DFT-r2SCAN run on CoNiSi2 (P21) finished: unit-cell edge length a = 4.411 Å, b-axis length = 4.416 Å, c = 4.420 Å, density = 6.705 g/cm³, ⟨dNN⟩ = 2.312 Å, lattice parameter β (conventional cell) = 90.25 °
r2SCAN+D3(BJ) run on monoclinic TiZrSe4 (P2/m) finished: average distance from Se to its 3 nearest neighbors = 2.622 Å
DFT-PBEsol run on hexagonal Pb4Rh3Co3Ba2 (P6/mmm), superlattice period 1 + 1 finished: density = 10.65 g/cm³, ⟨dNN⟩ = 2.767 Å, unit-cell edge length a = 5.924 Å, c = 8.151 Å, average distance from Rh to its 8 nearest neighbors = 2.843 Å, average distance from Co to its 8 nearest neighbors = 2.780 Å
DFT-r2SCAN run on tetragonal InTlTi6N2 (P4/mmm), superlattice period 1 + 1 finished: density = 7.143 g/cm³, ⟨dNN⟩ = 2.258 Å, unit-cell edge length a = 4.233 Å, c = 8.231 Å, average distance from In to its 12 nearest neighbors = 2.953 Å, average distance from Tl to its 12 nearest neighbors = 2.979 Å
DFT-r2SCAN run on hexagonal AlCu5 (P-62m) finished: unit-cell edge length a = 4.430 Å, c = 4.191 Å, density = 8.036 g/cm³, ⟨dNN⟩ = 2.555 Å, average distance from Al to its 12 nearest neighbors = 2.563 Å
DFT-r2SCAN run on tetragonal Al2HgNi3 (P4/mmm) finished: V/N = 13 Å³/atom
DFT-PBEsol run on cubic ZnCo4Hf (F-43m) finished: Debye temperature derived from elastic moduli = 387.3 K
vdW-DF2 run on monoclinic TiCr2Te4 (C2/m) (remark: doubtful: it includes the strain energy of another functional's geometry) finished: E_form = -0.3 eV atom⁻¹
BEEF-vdW run on trigonal CdZnC2N4 (P-3m1), superlattice period 3 + 3 (remark: doubtful) finished: hole effective mass (harmonic mean over directions) = 0.798 m_0
HISS run on LaAuAlGa2 (Imm2) finished: DOS within ~0.4 eV of EF = 0.198 states/eV per atom
SG4 run on monoclinic AuAgLa2O4 (P2), superlattice period 2 + 2 finished: V/N = 18 Å³/atom
PET-OMat-S (machine-learned potential) run on rock-salt ZnO (Fm-3m) finished: aggregate compressional wave velocity VP = 5.971 km/s, polycrystalline transverse sound velocity = 2.928 km/s, Debye temperature derived from elastic moduli = 451.1 K; vs expt.: ZnO (P63mc): longitudinal speed of sound 6350 m/s, transverse speed of sound 2.86 km/s (298 K), Debye temperature 440 K (calorimetric, adiabatic calorimetry below 20 K)
WC run on tetragonal GaInZnCu4Mn (P4/mmm), superlattice period 1 + 1 finished: magnetic moment = 0.4 μB per atom
WC run on Pb3SnSe4 (Pmm2) finished: V/N = 29 Å³/atom
SevenNet-0 (machine-learned potential) run on Mo2RhCo (Pmmn) finished: E_form = -0.1 eV atom⁻¹
DFT-PBEsol run on hexagonal GaCuHf (P63/mmc) finished: V/N = 16 Å³/atom